Simulation summary

PBE run on ZrLi (1 0 0) surface (P4/nmm, #129), 7.5 Å film finished: work function = 3.08 eV
LDA run on Pt2Mo-type VNi2 (Immm), (010) surface, 8.8 Å film finished: work function = 4.50 eV
PBE run on Cs (0001) surface (P63/mmc, #194), 13.2 Å film finished: work function = 2.11 eV; vs experimental value: Cs (Im-3m): work function 1.93 eV (average of reported values)
WC run on CsCl-type AgSc (1 1 0) surface, 7.2 Å film finished: work function = 3.07 eV
revPBE run on ZrTiSi2 (0 1 0) surface (P21/m, #11), 5.5 Å film finished: work function = 3.76 eV
PBE run on ZrPt, thin (001)-oriented layer, about 8 Å thick, with Ni for the outermost Pt finished: work function = 3.81 eV
PBEsol run on FePt2Ni2 (10-11) surface (R-3m, #166), 9.1 Å film finished: work function = 5.18 eV
PBE run on Co2GeSi (P21), (001) surface, 9.1 Å film finished: work function = 4.48 eV
WC run on PdNi3 (Pmmm), (110) surface, 8.3 Å film finished: work function = 5.00 eV
r2SCAN run on FeAl (1 1 0) surface (Pm-3m, #221), 8.2 Å film (remark: doubtful) finished: work function = 4.60 eV
PBE+D3(BJ) run on Td-WTe2, 2D form, 1 layer finished: work function = 4.33 eV; vs experimental value: WTe2 (Pmn21): work function 4.9 eV ((001) face, laser ARPES)
PBE run on CrNbSe4 (P2/m, #10), 2D form, 2 layers finished: work function = 5.27 eV